When Hg3SeTe2 in I-4m2 is calculated with DFT (PBE), the theoretical band gap is 0.0 eV.
When ordered CdSe0.5Te0.5(11-20) in P3m1 (9.1 Å thick film) is calculated with r2SCAN meta-GGA, the electron affinity is 3.9 eV.
When the (010) surface of ZrTa2C3 in Immm (9.1 Å film) is calculated with DFT (PBE), the mean density of states in a window of roughly ±0.2 eV centred on EF is 0.203 states/eV per atom.
We ran DFT (PBE) on B2PSb(11-20) in P3m1 (8.7 Å thick film) and found that its electron affinity is 4.5 eV.
We ran r2SCAN meta-GGA on CoCO3 in R-3c (remark: doubtful) and found that its theoretical widest band gap in the vicinity of the Fermi level is 1.604 eV.
We ran DFT (PBE) on orthorhombic PtSi(001) (6.0 Å thick film) and found that its surface energy is 1.4 J m⁻².
When a neutral Hf vacancy (site 2 of 2) in Hf2GeSiO8 in I-4 (24-atom cell) is calculated with DFT (PBE), the theoretical widest band gap in the vicinity of the Fermi level is 3.615 eV and the theoretical occupied-unoccupied gap is 0.000 eV.
We ran PBE+D3 on the (10-10) surface of wurtzite AlN in P63mc (13.5 Å film) and found that its electron affinity is 2.9 eV. In the lab, AlN (P63mc) shows an electron affinity of 1.9 eV.
When ordered Na0.5Li0.5Ta0.5Nb0.5O3 in R3 is calculated with DFT (PBEsol) (remark: doubtful), the hole effective mass (harmonic mean over directions) is 2.265 mₑ.
When the (100) surface of Sc3Ga2N5 in C2/m (9.0 Å film) is calculated with r2SCAN meta-GGA, the electron affinity is 3.3 eV.
We ran PET-OMat-S (machine-learned potential) on a Ti substitutional on Ga in GaAlO3 in R3c (1 in every 8 substituted) and found that its substitution energy is -2.3 eV.
When an Au substitutional on Zn in Cu2ZnGeTe4 in I-4 (1 in every 5 substituted) is calculated with r2SCAN+rVV10 (remark: doubtful), the substitution energy is 1.0 eV.
We ran DFT (PBE) on C14 Laves phase KAu2(10-10) in P63/mmc (15.0 Å thick film) and found that its vacuum work function is 2.7 eV.
When α-Ti is calculated with DFT (PBEsol), the atomic volume is 17 Å^3/atom. In experiments on Ti (P63/mmc), the volume is 17.66 Å³/atom (diffraction).
We ran r2SCAN meta-GGA on a neutral vacancy on the W sublattice (next to 6 S) in WSSe in P-6m2 (24-atom host supercell, chemical potentials taken from the elemental phases) (remark: doubtful: it includes the strain energy of another functional's geometry) and found that its formation enthalpy is 6.3 eV.
When a nanosheet of GeBi2Te4 in R-3m (1 layer thick) is calculated with rev-vdW-DF2, the theoretical band gap is 1.0 eV. In experiments on bulk GeBi2Te4 (trigonal, R-3m), the band gap is 0.19 eV.